Simulation summary

Compound	Space group	Method	Atomic volume [Å^3/atom]	experiment
Al₂Cu	P3̄m1	PBEsol	14.3	Al2Cu (I4/mcm): volume 14.96 Å³/atom (diffraction)